First-principles data

With DD-r2SCANH, we obtain for Sn2Si5Ge7 (space group P1) a calculated largest E_g near the Fermi energy of 0.816 eV and a calculated energy gap between occupied and unoccupied states of 0.816 eV.
Calculations on MgAg8Sn2 (0 0 1) (space group C2/m) (12.7 Å film) with HSE06 (remark: doubtful: it includes the strain energy of another functional's geometry) yield a specific surface energy of 0.74 J/m^2.
With HSE06, we obtain for NaAlSe2 (space group I4/mcm) a volume per atom of 23.1 Å³/atom. In experiments on NaAlSe2 (C2/c), the volume is 24.88 Å³/atom (diffraction).
With PBEsol, we obtain for the (001) surface of CaIrIn2 (space group Cmcm) (8.0 Å film) an E_vac − E_F of 3.79 eV.
With mBEEF, we obtain for CoMg3In (space group P4/mmm) a calculated VBM–CBM gap of 0.00 eV.
Calculations on a (001)-oriented film of CaMgF4 (about 8 Å thick (on the ordered crystal's own axes)) with LDA yield a valence band maximum below the vacuum level of 7.86 eV.
With r²SCAN, we obtain for Pb7SnS6Se2 (space group P2/m) a lattice constant a of 7.359 Å, a lattice parameter b of 4.247 Å and a c-axis lattice parameter of 14.10 Å.
With HSEsol+SOC, we obtain for neutral V_Sb in Sr4Sb3 (space group I-43d) (28-atom cell) an electronic density of states near the Fermi level (within about 0.4 eV) of 0.329 states/eV per atom.
With r2SCAN+rVV10, we obtain for TiHfCN (1 1 0) (space group P4/mmm) (8.8 Å film) (remark: doubtful: it includes the strain energy of another functional's geometry) a specific surface energy of 1.90 J/m^2.
With HSE06, we obtain for Po (polonium) (space group Pm-3m) an electronic density of states near the Fermi level (within about 0.2 eV) of 0.523 states/eV per atom and an avg. Fermi velocity v_F of 17.92 10⁵ m/s.
With r2SCAN+D3(BJ), we obtain for TaReS4 (space group P-1) a lattice constant a of 6.393 Å, a lattice parameter b of 6.552 Å and a c-axis lattice parameter of 6.592 Å.
With LDA, we obtain for a (001)-oriented film of Rh3Ni4 (about 12 Å thick ({100} on the underlying cubic axes), with Co for the outermost Rh) a calculated VBM–CBM gap of 0.00 eV.
With PBEsol, we obtain for Rh3Sn4 (1 0 0) (space group C2/m) (12.5 Å film) an electronic density of states near the Fermi level (within about 0.2 eV) of 0.482 states/eV per atom.
With PBEsol, we obtain for Mn2Ga5 (1 0 0) (space group P4/mbm) (4.3 Å film) a net magnetic moment μ of 0.52 μB/atom.
With r²SCAN, we obtain for Mn_Si in ordered Ge0.875Si0.125 (space group P1) (1 in 4) (remark: doubtful: the moment doesn't fit the electron count, so bands are partly filled on this k-mesh) a total spin magnetic moment of the cell of 3.227 Bohr magnetons and a max. atomic spin moment m_s of 3.753 Bohr magnetons.
Calculations on La3Y2ScO6 (space group C2/m) with PBEsol yield a formation enthalpy of -2.93 eV atom⁻¹.
Calculations on Rb2YScS4 (11-20) (space group P-3m1) (3.9 Å film) with BEEF-vdW yield a calculated VBM–CBM gap of 2.86 eV.
Calculations on BaLaSi2 (1 0 0) (space group Cmcm) (4.6 Å film) with PBEsol (remark: doubtful) yield an electronic density of states near the Fermi level (within about 0.2 eV) of 0.936 states/eV per atom.
Calculations on ordered ScSe0.5S0.5 (11-20) (space group P63/mmc) (7.3 Å film) with LDA yield an E_vac − E_F of 3.48 eV.
Calculations on the (110) surface of Rh8Co (space group I4/mmm) (11.3 Å film) with MACE-MPA-0 (machine-learned potential) (remark: not the ground state) yield a specific surface energy of 2.30 J/m^2.
Calculations on neutral Cu_i in ordered InGaS1.5Se1.5 (space group R3) (40-atom cell) with LDA yield a calculated energy gap between occupied and unoccupied states of 0.000 eV.
With HSE06, we obtain for Zr3ZnIn2 (1 1 0) (space group P4/mmm) (6.5 Å film) an E_vac − E_F of 3.79 eV.
With r2SCAN+D3(BJ), we obtain for a neutral Lu vacancy in a sheet of LuScS2Br2 (36-atom cell) (remark: doubtful) an E_vac − E_F of 7.08 eV.
With HSE06, we obtain for Co2Ni (0 0 1) (space group I41/amd) (15.5 Å film) (remark: doubtful: the run may have ended in a false, metastable or unconverged electronic or spin state) a net magnetic moment μ of 1.55 μB/atom.
With MACE-MPA-0 (machine-learned potential), we obtain for U2Fe2Sn (1 0 0) (space group P4/mbm) (7.2 Å film) a specific surface energy of 1.45 J/m^2.
With WC, we obtain for ZrAuGa (space group F-43m) a calculated VBM–CBM gap of 0.61 eV.
With HISS, we obtain for the (11-20) surface of ZnReF6 (space group R-3) (5.2 Å film) a net magnetic moment μ of 0.38 μB/atom.
Calculations on a neutral Ga-on-Ir antisite in Y2Ir3Ga (space group R-3m) (24-atom cell) with r2SCAN-L (remark: doubtful: the average over energy may be far from the value at the Fermi level itself, and can even change the other way) yield an electronic density of states near the Fermi level (within about 0.4 eV) of 0.553 states/eV per atom.
With optPBE-vdW, we obtain for Cu2HgIn2S5 (space group P1) a calculated energy gap between occupied and unoccupied states of 0.000 eV.
Calculations on MgNi6Ga8 (space group R-3) with HSE06 (remark: doubtful: it includes the strain energy of another functional's geometry) yield a formation enthalpy of -0.45 eV atom⁻¹.
Calculations on V6MnCo (space group P4/mmm) with r2SCAN-L yield an electronic density of states near the Fermi level (within about 0.4 eV) of 0.899 states/eV per atom.
Calculations on ScPdAg (0 1 0) (space group Cmcm) (13.7 Å film) with MS-B86bl (remark: doubtful: it includes the strain energy of another functional's geometry) yield a specific surface energy of 1.65 J/m^2.